1. Gd2Cu5Zn2 (R-3m): PBE+U volume per atom 16.6 Å3/atom
2. NbTaCSi (R3m), pressurized to 2.5 GPa: PET-OMat-S (machine-learned potential) volume per atom 14.1 Å3/atom
3. TiSi (Cmmm): PBE volume per atom 14.6 Å3/atom
4. inverse perovskite Ti3AlN: MACE-MPA-0 (machine-learned potential) volume per atom 14.1 Å3/atom
5. GeSi2N4 (Cc), under biaxial strain of -2% in the (001) plane: GFN1-xTB (tight binding) volume per atom 10.6 Å3/atom
6. CuPt-ordered Ga0.5Al0.5As, -3% [1-100] uniaxial strain: PET-OMat-S (machine-learned potential) volume per atom 23.3 Å3/atom
7. ordered In0.5Al0.5N (Pmn2_1): r2SCAN+D4 volume per atom 12.6 Å3/atom
8. NaFeAsO4 (Pnma): PBE (remark: not the ground state) volume per atom 12.7 Å3/atom
9. FeNi3 (Cmmm): PW91 volume per atom 11.1 Å3/atom; vs lab value: FeNi3 (Pm-3m): volume = 11.14 Å³/atom (diffraction)
10. Fe2Ni (P-3m1), +2% biaxial strain in the (0001) plane: PBE volume per atom 11.8 Å3/atom
11. WMoO6 (P4mm): PBE volume per atom 14.4 Å3/atom
12. ordered Hf0.25Ti0.75O2 (Cm), under biaxial strain of -3.6% in the (001) plane: GFN1-xTB (tight binding) volume per atom 10.7 Å3/atom
13. Lu2O3 (P-3m1): vdW-DF volume per atom 13.6 Å3/atom; vs lab value: Lu2O3 (I213): volume = 14.02 Å³/atom (diffraction)
14. W2MoO9 (Cmmm), under biaxial strain of +0.75% in the (001) plane: PBE volume per atom 15.6 Å3/atom
15. TiNbI6 (Fm-3m), pressurized to 1 GPa: PBEsol volume per atom 40.9 Å3/atom
16. Ga3AlP4 (Pmm2): GFN1-xTB (tight binding) volume per atom 22.2 Å3/atom
17. ordered Ba0.5Sr0.5ZrO3 (P4/mmm): PBEsol volume per atom 14.4 Å3/atom
18. Mg3Au (P63/mmc), +0.8% biaxial strain in the (0001) plane: PBE volume per atom 20.7 Å3/atom; vs lab value: unstrained Mg3Au (P63/mmc): volume = 19.72 Å³/atom (diffraction)
19. Pd2CuIn (P-6m2), pressurized to 4 GPa: CHGNet 0.3.0 (machine-learned potential) volume per atom 15.9 Å3/atom
20. PbGe2C (P3m1), at 6 GPa: r2SCAN+rVV10 volume per atom 18.0 Å3/atom
21. AlSn (R-3m): PBE+D3(BJ) volume per atom 22.0 Å3/atom
22. Ge6Si5C (P3m1), at 20 GPa: GFN1-xTB (tight binding) volume per atom 18.1 Å3/atom
23. ScTiH4 (R-3m): PBE volume per atom 8.0 Å3/atom
24. hexagonal Gd2O3, under biaxial strain of -0.5% in the (0001) plane: PBEsol volume per atom 13.8 Å3/atom; vs lab value: unstrained Gd2O3 (Ia-3): volume = 15.70 Å³/atom (diffraction)